{"compound": "LiHf2TiN4", "space_group": "I-4m2", "method": "r²SCAN", "elastic shear modulus [GPa]": 177.2, "Young's modulus (Y) [GPa]": 426}
{"compound": "cubic aluminum monophosphide", "method": "r²SCAN", "elastic shear modulus [GPa]": 52, "Young's modulus (Y) [GPa]": 130}
{"compound": "lithium yttrium copper arsenide LiYCu2As2", "space_group": "No. 164", "method": "r²SCAN", "elastic shear modulus [GPa]": 51, "Young's modulus (Y) [GPa]": 127}
{"compound": "DyPt2Be3", "space_group": "P6/mmm", "method": "r²SCAN", "elastic shear modulus [GPa]": 64, "Young's modulus (Y) [GPa]": 168}
{"compound": "potassium tetrahydridoborate (KBH4)", "space_group": "No. 160", "system": "non-spin-polarized", "method": "r²SCAN", "elastic shear modulus [GPa]": 3.5, "Young's modulus (Y) [GPa]": 9.6}
{"compound": "InAlMoO6", "space_group": "P321", "method": "r2SCAN+U", "elastic shear modulus [GPa]": 84.1, "Young's modulus (Y) [GPa]": 220}
{"compound": "strontium lanthanum nickel phosphide SrLaNi4P4", "space_group": "No. 129", "method": "r²SCAN", "elastic shear modulus [GPa]": 47, "Young's modulus (Y) [GPa]": 121}
{"compound": "molybdenum gallium boride MoGaB", "space_group": "No. 63", "method": "r²SCAN", "elastic shear modulus [GPa]": 132.8, "Young's modulus (Y) [GPa]": 333}
{"compound": "calcite-type indium(III) borate", "method": "r²SCAN", "elastic shear modulus [GPa]": 77, "Young's modulus (Y) [GPa]": 201}
{"compound": "TlSeCl", "space_group": "No. 3", "method": "r2SCAN+rVV10", "elastic shear modulus [GPa]": 8.6, "Young's modulus (Y) [GPa]": 22.3}
{"compound": "Cs3MgI4Br", "space_group": "No. 140", "method": "r2SCAN+rVV10", "elastic shear modulus [GPa]": 6.9, "Young's modulus (Y) [GPa]": 17.3}
{"compound": "SiSeS", "space_group": "No. 33", "method": "r2SCAN+rVV10", "elastic shear modulus [GPa]": 21.5, "Young's modulus (Y) [GPa]": 52.1}
{"compound": "niobium gallium telluride Nb6GaTe", "space_group": "No. 200", "method": "PBEsol", "elastic shear modulus [GPa]": 78, "Young's modulus (Y) [GPa]": 204}
{"compound": "cesium gold fluoride Cs2AuF", "space_group": "No. 63", "method": "r2SCAN+rVV10", "elastic shear modulus [GPa]": 4.4, "Young's modulus (Y) [GPa]": 12.3}
{"compound": "molybdenum nickel aluminum boride Mo4Ni3Al5B4", "space_group": "No. 47", "method": "r²SCAN", "elastic shear modulus [GPa]": 122.9, "Young's modulus (Y) [GPa]": 310}
{"compound": "LiScF4", "space_group": "I41/a", "method": "r²SCAN", "elastic shear modulus [GPa]": 34, "Young's modulus (Y) [GPa]": 92}
{"compound": "UTc3C", "space_group": "Pm-3m", "method": "r²SCAN", "elastic shear modulus [GPa]": 123, "Young's modulus (Y) [GPa]": 319}
{"compound": "dolomite-type BaSn(BO3)2", "method": "r²SCAN", "elastic shear modulus [GPa]": 43, "Young's modulus (Y) [GPa]": 114}
{"compound": "iridium aluminum silicide IrAlSi", "space_group": "No. 216", "method": "PBEsol", "elastic shear modulus [GPa]": 29, "Young's modulus (Y) [GPa]": 83}
{"compound": "Ag-Sn compound Ag3Sn", "space_group": "No. 194", "expt.": "Ag3Sn (Pmmn): Young's modulus 78.9 GPa (nanoindentation)", "method": "r²SCAN", "elastic shear modulus [GPa]": 24, "Young's modulus (Y) [GPa]": 66}
{"compound": "RbBrF2", "space_group": "No. 166", "method": "r2SCAN+rVV10", "elastic shear modulus [GPa]": 11.1, "Young's modulus (Y) [GPa]": 29}
{"compound": "BaH2SI2", "space_group": "No. 62", "method": "r2SCAN+rVV10", "elastic shear modulus [GPa]": 8, "Young's modulus (Y) [GPa]": 21}
{"compound": "brannerite-type zinc metavanadate", "space_group": "No. 12", "method": "r2SCAN+rVV10", "elastic shear modulus [GPa]": 51, "Young's modulus (Y) [GPa]": 131}
{"compound": "Cs2MgH4", "space_group": "C2/m", "method": "r2SCAN+rVV10", "elastic shear modulus [GPa]": 6.6, "Young's modulus (Y) [GPa]": 17}